Computed values

[DFT (PBEsol)] O₂Sb (No. 136), constrained to the BiO₂ lattice: near-Fermi-level density of states (DOS, window half-width ≈ 0.2 eV) = 0.355 states/eV per atom
[DFT (LDA)] stannite-type Cu₂Se₄SnZn: cell volume per atom = 22.6 Å³/atom [lab value: volume = 22.93 Å³/atom (diffraction)]
[DFT (PBE)] CaCo4Ga8 (I4/mmm): maximum atom-resolved spin moment = 0.000 μ_B
[DFT (r2SCAN)] AsLiRh₂ (No. 225), 6 GPa (remark: without LO-TO splitting): ω_max(Γ) = 452 cm⁻¹
[RPBE] Mo₂NbReS₈, 2D form, in-plane ε_xx = ε_yy = +1%: calculated energy band gap = 1.05 eV
[DFT (PBE)] Cd₃GeIn₂O₈ (No. 8), biaxially strained by +2.25% in the (001) plane, cell otherwise fixed: average in-plane stress (σ_xx + σ_yy)/2 (tensile > 0) = 5.582 GPa
[DFT (PBE)] HfTiS4, sheet: ionization energy = 6.12 eV
[DFT (PBE)] AlLuO₃ (No. 140): formation energy from the elements = -3.25 eV per atom
[hybrid DFT (HSE06)] F₈MgMn₃ (No. 71): maximum atom-resolved spin moment = 4.654 μ_B
[rigid-ion Morse (force field)] cubic BaO₃Zr, uniaxial strain ε = +2.25% along [001]: energy relative to the unstrained structure = 7.323 meV atom⁻¹, uniaxial stress (tension positive) = 6.775 GPa
[DFT (PBEsol)] Au₂CuSn₃ (No. 12), uniaxial strain ε = +2% along [010]: cell volume per atom = 21.2 Å³/atom
[PBE+U] BaCr₂Ga₂O₇ (No. 15): cell volume per atom = 16.0 Å³/atom
[DFT (r2SCAN)] HfPtS₂Se₂, 2D form: effective mass of electrons = 0.39 m0
[DFT (PBEsol)] Au3In2Sn (C2/m) (remark: doubtful): lattice parameter c = 6.154 Å
[DFT (LDA)] GeSe₂ (No. 164): near-Fermi-level density of states (DOS, window half-width ≈ 0.2 eV) = 0.313 states/eV per atom, mean carrier speed at the Fermi energy = 3.691 10⁵ m/s
[HSE06@PBE] Mg₃O₄Zn (No. 221), uniaxial strain ε = -4.5% along [111]: calculated min. direct gap = 4.823 eV
[DFT (PBEsol)] Ni₂Si (No. 139): cell volume per atom = 12.1 Å³/atom [lab value: Ni2Si (P63/mmc): volume = 10.22 Å³/atom (diffraction)]
[B3LYP] TiSn3S8 (R-3m): calculated min. direct gap = 1.745 eV
[PET-OMat-S (machine-learned potential)] Ba₂MgTe₃ (No. 174): elastic tensor component C11 = 35.42 GPa, elastic tensor component C12 = 25.56 GPa, elastic tensor component C13 = 9.98 GPa, elastic tensor component C33 = 21.80 GPa, elastic tensor component C44 = -3.09 GPa
[WC] Ni3Au4 (Cm), spins ferromagnetic: magnetic moment per atom = 0.17 Bohr magnetons per atom
[DFT (PBEsol)] Ge₃Si (No. 156), uniaxial strain ε = -1.2% along [11̄00]: mean ε_trans = 0.240 %
[DFT (PBE)] FeNiP (Pm), -2% biaxial strain in the (010) plane: a = 5.684 Å, b-axis length = 3.463 Å, lattice parameter c = 5.714 Å, density = 7.423 g/cm3, average nearest-neighbor distance ⟨d_NN⟩ = 2.201 Å, minimum distance from Fe to its nearest neighbors = 2.125 Å
[MEAM (force field)] Co₂Fe₃Ni₇ (No. 115) (remark: without LO-TO splitting): ω_max(Γ) = 303 cm⁻¹
[DFT (r2SCAN)] Ge₂Ni₃PdSi₂ (No. 6): near-Fermi-level density of states (DOS, window half-width ≈ 0.2 eV) = 0.271 states/eV per atom
[DFT (PBEsol)] FeMnO₆Sr₂ (No. 123): near-Fermi-level density of states (DOS, window half-width ≈ 0.2 eV) = 0.275 states/eV per atom, spin polarisation near the Fermi level = 32.24 %, maximum atom-resolved spin moment = 2.791 μ_B
[PBE+D3+SOC] CdN₂Si (No. 187): calculated energy band gap = 0.00 eV
[bond-order (force field)] Cd₅SeTe₄ (No. 82), uniaxial strain ε = +1.5% along [110]: cell volume per atom = 32.8 Å³/atom
[DFT (PBEsol)] PbSb (No. 123): cell volume per atom = 30.5 Å³/atom
[DFT (r2SCAN)] O₆Pb₂TiZr (No. 38), uniaxial strain ε = -1% along [100]: calculated min. direct gap = 2.611 eV
[optB88-vdW] alpha-quartz O₂Si, 16 GPa: effective mass of electrons = 0.47 m0 [lab value: O2Si (amorphous): electron mass = 0.5 m_e (film, tunnelling effective mass, thermally grown thin oxide, Fowler-Nordheim tunnelling)]
[DFT (PBEsol)] MgO₄Zn₃ (No. 121), +1.2% equibiaxial strain in (001): a = 4.608 Å, lattice parameter c = 8.929 Å, density = 4.981 g/cm3, average nearest-neighbor distance ⟨d_NN⟩ = 1.972 Å, minimum distance from Mg to its nearest neighbors = 1.969 Å, longest Mg bond length in the first coordination shell = 1.969 Å
[DFT (LDA)] BaCd2P2 (P-3m1), -0.8% biaxial strain in the (0001) plane (remark: doubtful): effective mass of electrons = 0.14 m0